DFT results

Within GGA-PBE, TiW2Ta2 intermetallic (Cm) is found to have a minimum first-shell coordination distance d_min of W of 2.753 angstrom and a longest W bond length in the first coordination shell of 3.322 angstrom.
Within r²SCAN, barium strontium lead oxide (Ba2SrPb3O9) (Cmmm) (remark: doubtful) is found to have a mean density of states in a window of roughly ±0.4 eV centred on EF of 0.068 states/eV per atom.
Au2CuInBi intermetallic (P3m1) was studied in SCAN, where its calculated bandgap equals 0.00 eV.
In2SeS (P-6m2) (-1% uniaxial strain parallel to [11-20]) was studied in PBE+D3(BJ), where its total energy per atom referenced to zero strain equals 0.537 meV atom⁻¹ and its σ_uniaxial (tensile > 0) equals -0.602 GPa.
InSn (P63/mmc) (+1% biaxial strain in the (11-20) plane) was studied in PBE+D3(BJ) (remark: doubtful), where its average Fermi velocity equals 10.81 10⁵ m/s.
Within GGA-PBE, sodium manganese arsenide (NaMnAs) (P4/nmm) is found to have a calculated smallest valence-to-conduction band gap at the same k-point of 0.515 eV.
Within GGA-PBEsol, titanium vanadium niobium oxide (TiV2NbO8) (Pmmm) (under 10 GPa) is found to have an average volume per atom of 10.0 Å3/atom.
Within GGA-PBEsol, niobium molybdenum nitride (Nb4MoN5) (R-3m) (under 20 GPa) is found to have a calculated bandgap of 0.00 eV.
Within GGA-PBEsol, BaSrHf2O6 (P4/mmm) (-2.4% uniaxial strain along [001]) is found to have an avg. transverse strain εT of 0.454 %.
Within rSCAN, platinum vanadium silicide (PtVSi) (P6_3/mmc) (+1.5% equibiaxial strain in (0001), other strain components zero) is found to have a net spin moment of 0.81 μB/atom.
Within GGA-PBE, InGaO3 (R-3) (-2.4% uniaxial strain along [1-100]) is found to have a calculated bandgap of 1.56 eV. Experiment gives unstrained InGaO3 (β-Ga2O3 type, C2/m) a band gap of 3.3 eV (approximate).
Within GGA-PBE, GaAlO3 (R3c) (-2% uniaxial strain along [0001]) (remark: doubtful) is found to have a σ_uniaxial (tensile > 0) of -6.512 GPa.
Within LDA, V6PN2 (P-31c) is found to have a ΔHf of -0.87 eV/atom.
InSb-I ((001) plane strained biaxially by -1.5%) was studied in LDA, where its average volume per atom equals 33.2 Å3/atom. As measured, unstrained InSb (F-43m) has a volume of 33.98 Å³/atom (diffraction).
IrPtCu2Al8 intermetallic (C222) was studied in MACE-MPA-0 (machine-learned potential), where its incompressibility equals 149 GPa.
Within PBE0@PBE, hafnium zirconium sulfide (HfZr3S8) (P-4m2) is found to have a calculated smallest valence-to-conduction band gap at the same k-point of 2.634 eV.
Within GGA-PBEsol, AgLi2HF2 (P-3m1) ((0001) plane strained biaxially by -3%) is found to have an average volume per atom of 9.5 Å3/atom.
zinc blende GeC ((001) plane strained biaxially by +2%) was studied in LDA, where its average volume per atom equals 12.2 Å3/atom.
potassium copper vanadium sulfide (KCu3VS4) (P-43m) was studied in revPBE (remark: without LO-TO splitting), where its highest optical phonon frequency at Γ equals 447 cm⁻¹.
Within GW (G0W0@PBE), α-quartz-type BeF2 ((0001) plane strained biaxially by -0.75%) is found to have a calculated bandgap of 13.00 eV.
NbMo2CN2 (Pm) ((001) plane strained biaxially by -3.6%) was studied in GGA-PBE, where its mean density of states in a window of roughly ±0.2 eV centred on EF equals 0.359 states/eV per atom.
Within rev-vdW-DF2, cadmium tin telluride (CdSnTe2) (P4mm) (remark: doubtful) is found to have a c of 4.067 angstrom.
Within rev-vdW-DF2, ZnGeO2 (C2/m) (under 4.5 GPa) is found to have a calculated smallest valence-to-conduction band gap at the same k-point of 1.573 eV.
SnGe3S2Se2 (Pm) ((001) plane strained biaxially by +1.6%) was studied in rVV10, where its a equals 4.534 angstrom, its unit cell dimension b equals 3.983 angstrom, its c equals 11.11 angstrom, its ρ equals 4.623 g/cm³, its average nearest-neighbor distance equals 2.539 angstrom and its minimum first-shell coordination distance d_min of Sn equals 2.701 angstrom.